{"compound": "ThRu3C", "space_group": "Pm-3m", "method": "r2SCAN+rVV10", "volume [Å³/atom]": 14.8}
{"compound": "monoclinic Be2SnAs6", "space_group": "C2/m", "method": "r2SCAN", "volume [Å³/atom]": 22.2}
{"compound": "trigonal YIn5O2", "space_group": "P-3m1", "method": "r2SCAN", "volume [Å³/atom]": 22.6}
{"compound": "tetragonal FeCo5Ga4", "space_group": "P4/mmm", "method": "r2SCAN", "volume [Å³/atom]": 11.6}
{"compound": "monoclinic Sn2GeRuS4", "space_group": "Cc", "method": "r2SCAN", "volume [Å³/atom]": 21.7}
{"compound": "triclinic Rb2BaPdV2O8", "space_group": "P-1", "method": "r2SCAN+rVV10", "volume [Å³/atom]": 16.1}
{"compound": "orthorhombic ZnFe2S3", "space_group": "Cmc2_1", "method": "r2SCAN", "volume [Å³/atom]": 19.4}
{"compound": "rhombohedral HfTa2C2", "space_group": "R-3m", "method": "r2SCAN", "volume [Å³/atom]": 13.3}
{"compound": "orthorhombic YSc2O4", "space_group": "Cmcm", "method": "r2SCAN", "volume [Å³/atom]": 11.8}
{"compound": "cubic Tl12Ti5O16", "space_group": "I23", "method": "r2SCAN", "volume [Å³/atom]": 23.8}
{"compound": "orthorhombic Fe2F7", "space_group": "Imma", "method": "r2SCAN+U", "volume [Å³/atom]": 13.7}
{"compound": "monoclinic ScTi2N3", "space_group": "C2/m", "method": "r2SCAN", "volume [Å³/atom]": 10.0}
{"compound": "r-BN", "space_group": "R3m", "method": "r2SCAN+rVV10", "volume [Å³/atom]": 8.8, "expt.": "BN (F-43m): volume 5.91 Å³/atom (diffraction)"}
{"compound": "tetragonal YCuAsO", "space_group": "P4/nmm", "method": "r2SCAN", "volume [Å³/atom]": 16.3}
{"compound": "tetragonal BeHgGeSiAs4", "space_group": "I-4", "method": "HSEsol", "volume [Å³/atom]": 21.3}
{"compound": "orthorhombic Ru2OsAl6", "space_group": "C222", "method": "HSE06", "volume [Å³/atom]": 13.7}